First-principles data

Q: What does r²SCANh give for CeRu4P12 (Im-3)?
A: The V/N is 15.3 Å³ per atom.

Experiment gives PdH (Fm-3m) a cohesive energy of 3.29 eV per atom.
Q: What does r²SCAN+rVV10 give for rock-salt palladium hydride?
A: The E_coh is 3.47 eV per atom.

In the lab, Mg10Si3O14(OH)4 (superhydrous B, Pnnm) shows a shear modulus of 96.99 GPa (Hill average of single-crystal elastic constants) and a Poisson's ratio of 0.24 (Hill average of single-crystal elastic constants).
Task: estimate the r²SCAN0 result for Mg10Si3O14(OH)4 (Pnn2).
Answer: shear modulus (isotropic average) 105 GPa, isotropic modulus of elasticity E 260 GPa, effective isotropic Poisson ratio 0.231, second-order elastic constant C11 298 GPa, second-order elastic constant C12 73.6 GPa and second-order elastic constant C13 101 GPa

When Co2FeSi (Fm-3m) is measured, the formation enthalpy is -154 kJ/mol (powder, 298 K, high-temperature direct synthesis calorimetry).
Task: estimate the BLYP result for L21 Co2FeSi.
Answer: E_f -0.18 eV per atom